Crystal & Space group & System & Functional & Volume [Å³/atom] & measured \\
\hline
Cd$_4$S$_2$SeTe & Pmm2 & - & rev-vdW-DF2 & 24.7 & - \\
NaMgAlSe$_3$ (sodium magnesium aluminum selenide) & C2/c & - & MACE-MPA-0 (machine-learned potential) & 25.4 & - \\
In$_4$AlAs$_2$Sb$_3$ & R3m & - & LDA & 30.4 & - \\
Heusler Co$_2$FeIn & - & - & PBEsol & 12.8 & volume = 11.67 Å³/atom (diffraction) \\
NbO$_2$ (niobium oxide) & I4$_1$/amd & - & PET-MAD-S 1.6 (machine-learned potential) & 11.9 & NbO2 (I41/a): volume = 11.72 Å³/atom (diffraction) \\
Cu$_2$GeSe$_3$ & Cm & - & PBEsol & 21.5 & Cu2GeSe3 (Cc): volume = 21.48 Å³/atom (293 K, diffraction) \\
GaSb (gallium antimonide) & - & - & PBE & 30.0 & - \\
CdZn$_6$Se$_2$Te$_5$ & R3m & - & LDA & 26.6 & - \\
zinc-blende ZnS & F$\bar{4}$3m & +0.5% uniaxial deformation along [110] & PBE+D3(BJ) & 19.5 & unstrained ZnS (F-43m): volume = 19.78 Å³/atom (diffraction) \\
Mn$_6$RuPd intermetallic & P$\bar{6}$m2 & -0.75% (0001) biaxial strain & PBEsol & 11.2 & - \\
Si$_2$GeSn & Pmm2 & +1% (001) biaxial strain & GFN1-xTB (tight binding) & 24.9 & - \\
In$_2$Ga$_3$AsN$_4$ & P1 & +2.4% uniaxial deformation along [001] & PBEsol & 14.9 & - \\
Al3GaN4 & Pm-3m & +1.5% biaxial strain in the (001) plane & LAK & 8.8 & - \\
Sn$_2$OH$_2$ & C2/m & +1.5% (010) biaxial strain & rev-vdW-DF2 & 17.4 & - \\
Fe$_2$PdCu intermetallic & P3m1 & - & PET-OMat-S (machine-learned potential) & 12.9 & - \\
YGa$_3$O$_6$ (yttrium gallium oxide) & R3 & -1% (0001) biaxial strain & MACE-MPA-0 (machine-learned potential) & 11.0 & - \\
BAlN2 & P-4m2 & - & PBE & 8.2 & - \\
SrYNiO$_4$ (strontium yttrium nickel oxide) & Pnma & - & PBE+U & 12.8 & - \\
LiAgCr2O4 & P63/mmc & - & PBE+U & 11.9 & - \\
GaIn$_3$N$_4$ (gallium indium nitride) & P$\bar{4}$3m & - & PET-OMAD-S (machine-learned potential) & 14.4 & - \\
Sc$_4$Y$_3$N$_7$ (scandium yttrium nitride) & Cm & - & PBEsol & 12.6 & - \\
WIrO4 & Pmmm & +0.5% uniaxial strain along [100] & PBE & 11.3 & - \\
InB$_3$As$_4$ & P$\bar{4}$3m & - & PBE+D3 & 17.2 & - \\
antiperovskite Fe$_3$GaN & Pm$\bar{3}$m & treated as non-magnetic & PBE & 10.4 & - \\